First-principles data

Calculations on rhombohedral Si5Ge3Sn2 (No. 160) with PET-OMAD-S (machine-learned potential) (remark: without LO-TO splitting) yield a highest phonon wavenumber at q = 0 (without LO–TO splitting) of 461 cm-1.

With PBE+D4, we obtain for a sheet of BiSbTe3 a calculated minimum direct energy gap of 1.026 eV.

With PBE+D3(BJ), we obtain for Ti2Cl3I3 (Pm) (+2.25% uniaxial strain along [010]) (remark: doubtful: the gap is so narrow that the bands may be crossed or inverted) a calculated band gap of 0.05 eV.

Calculations on cubic Ga4C (No. 215) with LDA yield an atomic volume of 15.1 Å3/atom.

Calculations on tetragonal La2NiGeO6 (No. 123) with LDA yield a calculated band gap of 0.00 eV.

With LDA, we obtain for CdSO4 (Cmcm) a ΔH_f of -1.59 eV/atom. When CdSO4 (Pmn21) is measured, the formation enthalpy is -933.2 kJ/mol (powder, standard thermochemical table).

Calculations on a 2D form of HfTiS2Se2 with optB86b-vdW yield an ionization potential (IP) of 5.73 eV.

Calculations on monoclinic PtCo3GeSi3 (No. 6) (+2.4% biaxial strain parallel to (001)) with vdW-DF-cx (remark: doubtful: it includes the strain energy of another functional's geometry) yield an E_strained − E_unstrained of 15.89 meV/atom.